First-principles data

AuTlS2 in P3m1 by r2SCAN meta-GGA → DOS near EF (about ±0.2 eV) 0.323 states/eV per atom, ⟨vF⟩ 3.239 10⁵ m/s
Sr2ZrSnO6 in I4/m by GGA-PBEsol → ΔHf -2.89 eV per atom
KSr2AsI2 in P-6m2 by GGA-PBE → electron band mass 0.21 m_0
InScN2 in P3m1 by r2SCAN meta-GGA (remark: doubtful: it includes the strain energy of another functional's geometry) → ΔHf -1.02 eV per atom
MoSnS3Se in P3m1 by rVV10 (remark: doubtful) → DOS near EF (about ±0.2 eV) 0.243 states/eV per atom
Ti3PtSi4 in P21/m, ε = +2.4% along [100], all other strain components zero by GGA-PBE → mean nearest-neighbor separation 2.501 angstrom, shortest bond length from Ti to its first coordination sphere 2.513 angstrom, longest Ti–neighbour distance in the first coordination sphere 2.941 angstrom
InTe in P-6m2 by PBE+D3(BJ) → volume per atom 35.2 Å³/atom [measured: InTe (Fm-3m): volume = 29.22 Å³/atom (diffraction)]
BaSrHf2O6 in Pmm2 by MACE-MPA-0 (machine-learned potential) → lowest Γ-point phonon frequency excluding acoustic modes (imaginary reported as negative) -54.75 cm-1